DFT results

crystal & symmetry & system & theory & remark & result & expt. \\
\hline
ordered Ga$_{0.2}$Al$_{0.8}$N & Imm2 & uniaxially strained by +0.5% along [100] & SG4 & - & E$_{strain}$ 0.229 meV/atom; axial stress under uniaxial loading (tensile positive) 1.479 GPa & - \\
RhPS & P213 & - & WC & doubtful: it includes the strain energy of another functional's geometry & ΔE$_f$ -0.84 eV/atom & - \\
ZrGe$_2$O$_6$ & P-31m & - & PET-MAD-S 1.6 (machine-learned potential) & - & lowest zone-center optical phonon frequency (negative if imaginary) 178.1 cm-1; direction-averaged lattice contribution to the thermal conductivity at 300 K 16.61 W/(m·K); lattice thermal conductivity perpendicular to the c axis at 300 K 17.37 W/(m·K); lattice thermal conductivity in the c direction at 300 K 15.08 W/(m·K); lattice thermal conductivity (κ$_{xx}$ + κ$_{yy}$ + κ$_{zz}$)/3 at 300 K with one isotope per element 17.07 W/(m·K) & - \\
CaGeIn4O8 & R3m & - & AM05 & - & electron effective mass m* 1.62 m₀ & - \\
ordered ZnSe$_{0.125}$Te$_{0.875}$ & P3m1 & -1% (10-10) biaxial strain & GGA-PBEsol & - & mean atomic volume 26.9 Å3/atom & - \\
LaY$_5$N$_6$ & C2/m & - & GGA-PBEsol & - & lowest zone-center optical phonon frequency (negative if imaginary) -106.5 cm-1 & - \\
Bi4Te3S3 & Pmn21 & +0.75% shear strain between [010] and [100] & DD-r2SCANH & - & calculated direct band gap 1.264 eV & unstrained Bi2Te1.5S1.5 (alloy, R-3m): band gap 0.2 eV (ARPES at 10-80 K) \\
CuAu-type InCuS$_2$ & - & +3% (110) biaxial strain & revTPSS & - & mean atomic volume 21.7 Å3/atom & unstrained InCuS2 (I-42d): volume 21.22 Å³/atom (diffraction) \\